Experiment gives Te (P3221) a band gap of 0.33 eV.
Task: estimate the QSGW result for Te (No. 76).
Answer: calculated E_g (direct) 1.030 eV

Task: estimate the DFT-HSE06 result for PbCsI3 (No. 63) ((001) in-plane biaxial strain of +1.6%).
Answer: calculated E_g (direct) 3.113 eV and optical transition energy (median) 5.475 eV

Q: What does evGW0@r2SCAN give for LiCsTeBr4Cl2 (No. 5) (P = 8 GPa)?
A: The calculated E_g (direct) is 3.739 eV.

Task: estimate the B3PW91 result for BiAs7S12 (No. 6) ((010) in-plane biaxial strain of -1.6%).
Answer: calculated E_g (direct) 2.071 eV

Q: What does DFT-HSE06 give for Mg2Cd3Se3TeS (No. 8)?
A: The calculated E_g (direct) is 1.753 eV.

Task: estimate the revPBE0 result for AuCl3 (No. 14).
Answer: calculated E_g (direct) 3.280 eV and optical transition energy (median) 7.800 eV

Q: What does DD-r2SCANH give for Zn3BeSe4 (No. 215)?
A: The calculated E_g (direct) is 3.380 eV.

In experiments on unstrained Ta2O5 (Amm2), the band gap is 4.0 eV (powder, diffuse reflectance).
Q: What does evGW@r2SCAN give for B-Ta2O5 ((100) in-plane biaxial strain of -1%)?
A: The calculated E_g (direct) is 5.521 eV.

Task: estimate the DD-r2SCANH result for CO2 phase III (uniaxial strain ∥ [100]: +2.4%, transverse dimensions constant).
Answer: calculated E_g (direct) 12.36 eV

Q: What does HSE06+D3(BJ) give for C8H8O2Te2 (No. 2) (P = 1.5 GPa) (remark: doubtful)?
A: The calculated E_g (direct) is 0.565 eV.

Q: What does PBE0-1/3 give for LiGeNO (No. 59) (in the LiSnNO lattice)?
A: The calculated E_g (direct) is 3.180 eV.

Experiment gives unstrained Li3PO4 (Pnma) an optical gap of 8.16 eV (single crystal, 293 K, optical absorption edge at K = 100 cm-1).
Q: What does DFT (LDA) give for beta-Li3PO4 (No. 31) (under uniaxial strain of -3% in the [100] direction)?
A: The calculated E_g (direct) is 6.024 eV.

Task: estimate the mTASK result for Al2MgTe4 (No. 97) (P = 4 GPa).
Answer: calculated E_g (direct) 1.752 eV

Task: estimate the B3PW91 result for Sb2STe2 (P2/m) (+1% uniaxial strain along [010]).
Answer: calculated E_g (direct) 0.995 eV and optical transition energy (median) 2.625 eV

Task: estimate the DD-RSH-CAM result for BiAuCs2 (No. 63) ((001) in-plane biaxial strain of -1.5%).
Answer: calculated E_g (direct) 1.421 eV

Measurements on unstrained HgYCsSe3 (Cmcm) find a band gap of 2.54 eV (single crystal, (001) face, single-crystal optical absorption).
Q: What does DFT-HSE06 give for HgYCsSe3 (No. 63) (under uniaxial strain of +0.75% in the [010] direction)?
A: The calculated E_g (direct) is 2.357 eV, the energy difference ΔE with respect to the unstrained lattice is 0.132 meV per atom and the uniaxial stress (tension positive) is 0.204 GPa.

Task: estimate the vdW-DF-cx result for Al5As4Sb (Imm2) (+1.2% biaxial strain in the (001) plane).
Answer: calculated E_g (direct) 0.984 eV

Q: What does DD-r2SCANH give for H4Hg2N2BrCl (No. 25) (+2.4% biaxial (001) strain at constant perpendicular cell length)?
A: The calculated E_g (direct) is 4.520 eV.

In experiments on SiC (P63mc), the Young's modulus is 428.76 GPa (α (4H reflection used), ceramic, hot isostatically pressed, polished, mechanical bending), the C11 is 502 GPa (hexagonal (4H, 6H), single crystal, one value given for both 4H and 6H), the C12 is 95 GPa (hexagonal (4H, 6H), single crystal, one value given for both 4H and 6H) and the C13 is 52 GPa (4H, 300 K). In experiments on SiC (3C, F-43m), the smallest direct gap is 5.8 eV (X5v-X1c critical point transition, assigned with band calculation, reflectivity). In experiments on SiC (phase not stated), the shear modulus is 190 GPa (ceramic, approximate value).
Task: estimate the DFT-HSE06 result for 4H-SiC (P63mc).
Answer: calculated E_g (direct) 4.413 eV, G_Hill 202.5 GPa, Hill-averaged Young's modulus 471.1 GPa, elastic stiffness coefficient c11 531.3 GPa, elastic stiffness coefficient c12 114.9 GPa and elastic stiffness coefficient c13 56.31 GPa

Q: What does HSE06+D3 give for Ga3Se2S (P3m1) (+1.5% biaxial strain in the (0001) plane, other dimensions held)?
A: The calculated E_g (direct) is 1.657 eV, the hole effective mass m_h* harmonically averaged over directions is 0.449 m₀, the energy difference ΔE with respect to the unstrained lattice is 3.811 meV per atom and the direction-averaged in-plane stress σ_ip (positive for tension) is 1.883 GPa.

Task: estimate the HSE06+D3 result for montroydite (HgO) ((010) in-plane biaxial strain of -1.6%).
Answer: calculated E_g (direct) 3.109 eV, hole effective mass m_h* harmonically averaged over directions 1.254 m₀, energy difference ΔE with respect to the unstrained lattice 2.866 meV per atom and direction-averaged in-plane stress σ_ip (positive for tension) -1.592 GPa

Task: estimate the rev-vdW-DF2 result for H5NCl2 (No. 44).
Answer: calculated E_g (direct) 5.301 eV

Q: What does r2SCANh give for Nb3TeI7 (No. 156) (under uniaxial strain of +1.6% in the [11-20] direction)?
A: The calculated E_g (direct) is 1.172 eV.

Q: What does DFT (LDA) give for HgMg2S2Te (No. 119) (in the Cd2HgS2Te lattice)?
A: The calculated E_g (direct) is 0.840 eV.

Task: estimate the DSH result for SnNa2MgSe4 (No. 82).
Answer: calculated E_g (direct) 3.464 eV

As measured, unstrained PbS0.5Se0.5 (alloy, Fm-3m) has a band gap of 0.33 eV (300 K).
Task: estimate the LDA (VWN) result for Pb2SeS (No. 123) (+3% shear, axes [001] and [110]) (remark: doubtful: the gap is so narrow that the bands may be crossed or inverted).
Answer: calculated E_g (direct) 0.108 eV

Q: What does DFT-HSE06 give for CoNaCs2C6N6 (No. 225)?
A: The calculated E_g (direct) is 6.866 eV and the hole effective mass m_h* harmonically averaged over directions is 4.862 m₀.

Task: estimate the GW (G₀W₀@r2SCAN) result for SbInO3 (Pnma) (+2.4% shear strain between [010] and [001]).
Answer: calculated E_g (direct) 3.055 eV

Experimentally, unstrained In2O3 (Ia-3) has an optical gap of 3.7 eV.
Task: estimate the evGW0@r2SCAN result for In2O3 (No. 36) ((001) in-plane biaxial strain of +1.5%).
Answer: calculated E_g (direct) 2.852 eV

Task: estimate the evGW0@r2SCAN result for HgSb2SeSCl2 (No. 8).
Answer: calculated E_g (direct) 2.444 eV

Task: estimate the B3LYP result for Cu2SiSe3 (Cc) (+2.25% biaxial strain in the (010) plane).
Answer: calculated E_g (direct) 1.580 eV

Task: estimate the DFT-HSE06 result for stannite InMn2CuSe4 (under uniaxial strain of +1% in the [110] direction).
Answer: calculated E_g (direct) 1.873 eV, hole effective mass m_h* harmonically averaged over directions 0.721 m₀, largest on-site spin moment 4.514 μ_B, energy difference ΔE with respect to the unstrained lattice 0.423 meV per atom and uniaxial stress (tension positive) 0.519 GPa